Zn₆GaAl₃O₁₂ in Cm, +2% strain applied along the [001] axis / r²SCAN / theoretical band gap: 1.95 eV
Co₂PdPtCu₄ in P4mm, -0.75% equibiaxial strain in (001) / GGA-PBE / net magnetization: 0.47 Bohr magnetons per atom
NbSSe, sheet / r²SCAN (remark: doubtful) / work function: 5.99 eV
ordered Rb₀.₅Li₁.₅O in P-3m1 / r2SCAN+D3(BJ) / theoretical band gap: 2.30 eV
CoFe in Pm-3m / GGA-PBE / net magnetization: 2.30 Bohr magnetons per atom; vs lab value: saturation moment per atom = 2.4 μB (nearly complete atomic order)
Y2ScInN4 in R-3m / GGA-PBE / electron effective mass m*: 0.41 m_0
ordered Mg₀.₂Zn₀.₈O in Cm / DFT-LDA / hole effective mass (harmonic mean over directions): 0.542 m_0
YAl2N3 in P-3m1 / HSE / theoretical minimum direct band gap: 2.595 eV
MgSnO₂ in P4mm / DFT-LDA / theoretical band gap: 1.68 eV
AuCu3-type LaPb₃, +1% equibiaxial strain in (001) / DFT-LDA / volume: 28.4 Å³/atom; vs lab value: unstrained LaPb3 (Pm-3m): volume = 30.16 Å³/atom (diffraction)
Na₂NbAsO₆ in R32 / MACE-MPA-0+D3(BJ) (machine-learned potential) / volume: 14.0 Å³/atom
CuInAsCl in I2₁2₁2₁, +1.2% equibiaxial strain in (001) / GGA-PBEsol / unit-cell edge length a: 5.913 Å / cell length b: 6.170 Å / unit-cell edge length c: 10.62 Å / calculated density: 4.948 g/cm^3 / nearest-neighbor distance averaged over all atoms: 2.417 Å / shortest Cu–X distance (X in the first shell): 2.328 Å
AlB₃N₃P in Pmm2, P = 3 GPa / GW (G0W0@PBEsol) / theoretical band gap: 1.96 eV
Ca₄GeBr₄ in P-43m / HSE / theoretical band gap: 0.93 eV
Lu2Fe17C3 in R-3m / GGA-PBE / volume: 12.0 Å³/atom
Tl2Na3Ag3Se4 in Cm / AM05 / ΔEf: -0.46 eV/atom
Ag₅FCl₄ in I4/mmm / rev-vdW-DF2 / hole effective mass (harmonic mean over directions): 2.118 m_0
CoSe2 in Pa-3, on the lattice of CoTe2 / GGA-PBEsol / nearest-neighbor distance averaged over all atoms: 2.554 Å / ⟨d⟩ from the Se site to its 3 NNs: 2.570 Å
In₄P₂AsSb in R3m, +1.6% equibiaxial strain in (0001) / GGA-PBE / volume: 30.3 Å³/atom
VOCl, 2D form, -2.4% equibiaxial in-plane strain / DFT-LDA / net magnetization: 0.67 Bohr magnetons per atom
CdIn₂Se₄ in I-42m, P = 1.5 GPa / B3LYP / theoretical band gap: 1.83 eV; vs lab value: CdIn2Se4 (P-42m) at ambient pressure: band gap = 1.55 eV (photocurrent spectral response in a photoelectrochemical cell)
ScAl₃C₃ in P6₃/mmc, +0.75% equibiaxial strain in (0001) / PET-OMAD-S (machine-learned potential) / volume: 11.6 Å³/atom; vs lab value: unstrained ScAl3C3 (P63/mmc): volume = 11.68 Å³/atom (diffraction)
CdZn₃Se₂Te₂ in Pm / r²SCAN / electron effective mass m*: 0.11 m_0
CoAgAl₂ in P4/mmm, +2% axial strain along [001] at fixed cross-section / MACE-MPA-0 (machine-learned potential) (remark: without LO-TO splitting) / highest-frequency Γ mode without LO–TO splitting: 323 1/cm
KLaHfTiO₆ in Pmm2, ε_biax = +2.4% in the (100) plane, all other strains zero / GGA-PBEsol / average of the two in-plane principal stresses (tension taken as positive): 7.093 GPa
Cd3In2GeO8 in Cm / DFT-LDA / volume: 13.2 Å³/atom
Y3C2Br in P-3m1, -1.5% biaxial strain in the (0001) plane / PET-OMat-S (machine-learned potential) / volume: 19.3 Å³/atom
CdZnSeTe in R3m, -1.2% equibiaxial strain in (10-10) / r²SCAN / strain energy Es: 2.110 meV atom⁻¹ / average of the two in-plane principal stresses (tension taken as positive): -0.985 GPa
Cr₃AlB₄ in Pmmm, +1.5% strain applied along the [010] axis / GGA-PBEsol / density of states within about 0.2 eV of the Fermi energy: 0.484 states/eV per atom / strain energy Es: 2.925 meV atom⁻¹ / uniaxial tensile stress (negative in compression): 7.466 GPa
ordered Mg₀.₅Zn₀.₅Te in P-4m2, +1.6% equibiaxial strain in (110) / GGA-PBE / unit-cell edge length a: 4.465 Å / unit-cell edge length c: 6.491 Å / calculated density: 4.427 g/cm^3 / nearest-neighbor distance averaged over all atoms: 2.734 Å / shortest Mg–X distance (X in the first shell): 2.815 Å / d_max from Mg to its first coordination shell: 2.815 Å
K₂TiWO₆ in P4/mmm / SevenNet-0 (machine-learned potential) / incompressibility: 159 GPa
Cd₃Hg₃Be₅ZnS₁₂ in P31m / GLLB-SC / electron effective mass m*: 0.23 m_0